Simulation summary

According to LDA, neutral N_i in hexagonal Ge3Si3N8 (space group P-6) (cell size N_atoms = 28) has a net spin magnetic moment per cell of 1 Bohr magnetons and a maximum spin magnetic moment on a single atom of 0.323 Bohr magnetons.
According to PBEsol, neutral V_Sn in ζ′-SnAu5 (24-atom supercell, Sn-rich conditions) (remark: doubtful) has an E_f of 1.9 eV.
Experiment gives HfC (Fm-3m) a formation enthalpy of -208 kJ/mol (298 K). According to SevenNet-0 (machine-learned potential), rock-salt hafnium monocarbide (space group Fm-3m) has a formation enthalpy of -1.0 eV atom⁻¹.
At the MACE-MPA-0+D3(BJ) (machine-learned potential) level, trigonal AlKGeO4 (space group P31c) shows a formation enthalpy of -2.5 eV atom⁻¹.
At the PET-OMAD-S (machine-learned potential) level, trigonal Ga3SbAs2 (space group P3m1) shows a V/N of 25 Å3/atom.
At the PBEsol level, a (110)-oriented film of lithium iodide (LiI) (~10 Å thick, outermost Li replaced by Ag) shows an electron affinity of 4.2 eV.
At the PET-OMat-S (machine-learned potential) level, a neutral As vacancy (site 3 of 3) in Ga2AlAs3 (space group P-4m2) (24-atom cell, from the pure elements) shows an E_f of 2.7 eV.
At the MACE-MPA-0 (machine-learned potential) level, the (010) orthorhombic ZnMgO2 surface (space group Pmc2_1) (thickness t = 17.0 Å) shows a surface formation energy of 0.9 J/m^2.
At the PBEsol level, a (11-20)-oriented film of Ga2PSb (~8 Å thick, outermost Sb replaced by As) shows a theoretical E_gap of 1.3 eV.
In the lab, NaNbO3 (Pm-3m) shows a = 3.93 Å (phase I, cubic perovskite, approximate value). In the lab, NaNbO3 (orthorhombic, Pbcm) shows a density of 4.55 g/cm³. At the PBE level, cubic sodium niobium oxide shows a lattice parameter a of 3.974 Å, a calculated density of 4.337 g/cm^3, a mean distance to the closest neighbouring atom of 2.151 Å and an average nearest-neighbor distance around Nb (CN = 6) of 1.987 Å.
According to r2SCAN, orthorhombic lithium bismuthide (Li3Bi) (space group Immm) has a V/N of 19 Å3/atom.
According to PBE, the (100) orthorhombic AlFeF5 surface (space group Immm) (thickness t = 9.0 Å) has an electron affinity of 4.5 eV.
At the r2SCAN+D3(BJ) level, monoclinic Sb2STe2 (space group C2/m) shows a formation enthalpy of -0.2 eV atom⁻¹.
According to HSE06@PBE, rhombohedral barium hexafluorogermanate (BaGeF6) (space group R-3m) has a theoretical Eg^dir of 7.894 eV.
At the PET-OMAD-S (machine-learned potential) level, a 2D sheet of SnZnI4Br2 (remark: doubtful: the cell and its end members may not have kept one structure) shows an E_mix (reference: ZnSnBr6 and ZnSnI6 sheets of the same type) of 3.950 meV atom⁻¹.
At the r2SCAN+SOC level, neutral W_Ta in trigonal WTaC (space group P3m1) (cell size N_atoms = 27) shows a density of states N(E) averaged over approximately EF ± 0.4 eV of 0.356 states/eV per atom.
At the PBE level, hexagonal AlTi2N (space group P6_3/mmc) shows a density of states N(E) averaged over approximately EF ± 0.4 eV of 0.454 states/eV per atom.
According to PBEsol, a neutral Hf-on-Zr antisite (site 1 of 2) in HfZr3O8 (space group Pmm2) (24-atom cell) has a theoretical widest band gap in the vicinity of the Fermi level of 4.134 eV and a theoretical E_LUMO − E_HOMO of 4.134 eV.
According to PBE, the (11-20) hexagonal PdBi surface (space group P6_3/mmc) (thickness t = 13.0 Å) has a workfunction of 4.3 eV.
According to PBEsol, orthorhombic TiZrN2 (space group Pmmn) has a density of states N(E) averaged over approximately EF ± 0.4 eV of 0.381 states/eV per atom.
According to r2SCAN, Pd2Pt2GeSi3 (space group Pm) (remark: doubtful: the average over energy may be far from the value at the Fermi level itself, and can even change the other way) has a density of states N(E) averaged over approximately EF ± 0.4 eV of 0.252 states/eV per atom.
At the rev-vdW-DF2 level, the (010) surface of Sc3In2N5 (space group Immm) (4.5 Å film) shows a theoretical E_gap of 1.4 eV.
At the PBEsol level, the (10-10) surface of MgLiP (space group P-62m) (11.3 Å film) shows a VBM depth below vacuum of 3.8 eV.
At the PBE+D3(BJ) level, the (110) surface of zinc-blende HgSe (space group F-43m) (6.6 Å film) shows an electron affinity of 4.7 eV.
According to r2SCAN, a 2D sheet of NbHfSe4 has a density of states N(E) averaged over approximately EF ± 0.4 eV of 0.407 states/eV per atom.
At the MACE-MPA-0+D3(BJ) (machine-learned potential) level, rhombohedral BiNa2SbO6 (space group R3) shows a polycrystalline transverse sound velocity of 2.511 km s⁻¹ and a Debye temperature from elastic wave velocities of 349.3 K.
According to r2SCAN, triclinic Na2H6SeSO10 (space group P1) has a lattice parameter a of 5.538 Å, a length of lattice vector b of 5.584 Å and a c-axis lattice parameter of 8.050 Å.
According to PBE, the (100) tetragonal CaSrNa5P3 surface (space group I-4m2) (thickness t = 5.0 Å) has a surface formation energy of 0.3 J/m^2.
In experiments on GeSe (orthorhombic (GeS-type, Pnma)), the ionisation energy is 5.47 eV (photoemission). According to LDA, a sheet of alpha-GeSe (space group Pnma) (1 layer) has a VBM depth below vacuum of 4.4 eV.
At the PBEsol level, tetragonal B2SbP (space group P-4m2) (remark: doubtful) shows a static εr of 12.
According to PBEsol+D3(BJ), orthorhombic CdZnNa4S4 (space group I222) (remark: doubtful: it includes the strain energy of another functional's geometry) has a ΔH_mix relative to Na2ZnS2 (Ibam) and Na2CdS2 (Ibam) of 8.028 meV atom⁻¹.
According to PBEsol, the (11-20) hexagonal Fe3Mn surface (space group P-6m2) (thickness t = 6.1 Å) (remark: doubtful) has a density of states N(E) averaged over approximately EF ± 0.2 eV of 2.054 states/eV per atom.